First-principles data

1. ordered GeSe0.5S0.5 in Pmc2_1, sheet, 3 monolayers: HSE06@PBE theoretical band gap 1.5 eV [expt.: bulk GeSe0.5S0.5 (alloy, Pnma): band gap 1.28 eV (optical absorption)]
2. AlYO3, (11-20) film, thickness ≈ 8 Å, indices referred to the ordered cell: PBEsol theoretical band gap 4.0 eV
3. β-GaInO3, (100) facet, film 6.3 angstroms in thickness: PBE theoretical band gap 2.0 eV [expt.: bulk GaInO3 (β-Ga2O3 type, C2/m): band gap 3.3 eV (approximate)]
4. GaAgCs2F6 in Fm-3m: r²SCAN theoretical band gap 3.2 eV
5. diamond-cubic Ge in Fd-3m: RPBE theoretical band gap 0.0 eV
6. Ga2AlN3 in Cmc2_1: HSE06@PBE theoretical band gap 3.8 eV [expt.: Ga2AlN3 (alloy, P63mc): band gap 4.09 eV (film, photoluminescence peak)]
7. GeSi2 in C2/m: LDA theoretical band gap 0.4 eV
8. ZnHgCd2Te4 in C2: HSE06@PBE theoretical band gap 1.0 eV
9. ordered GaAs0.2Sb0.8 in Cm: PBEsol theoretical band gap 0.0 eV [expt.: GaAs0.2Sb0.8 (alloy, F-43m): band gap 0.68 eV (polycrystal, 300 K, optical)]
10. zinc blende BP in F-43m, (110) facet, film 6.4 angstroms in thickness: HSE06@PBE theoretical band gap 1.4 eV [expt.: bulk BP (F-43m): band gap 2.0 eV (298 K)]
11. AlY2Si2 in Immm, (100) facet, film 4.1 angstroms in thickness: PBEsol theoretical band gap 0.0 eV
12. Au2Rb2I3Cl3 in P1: HSE06@PBE theoretical band gap 0.8 eV
13. Ga2SbP in P-4m2: LDA theoretical band gap 0.0 eV
14. gamma-InSe in R3m: LDA (remark: doubtful: the gap is so narrow that the bands may be crossed or inverted) theoretical band gap 0.1 eV [expt.: band gap 1.26 eV (300 K, Photoluminescence)]
15. Zn2Cd2SeS3 in Fmm2: HSE06@PBE theoretical band gap 2.2 eV
16. CoTe2 in Pa-3, (110) surface, 8.9 Å film: LDA theoretical band gap 0.0 eV [expt.: bulk CoTe2 (Pnnm): band gap 0 eV (a metal, no gap)]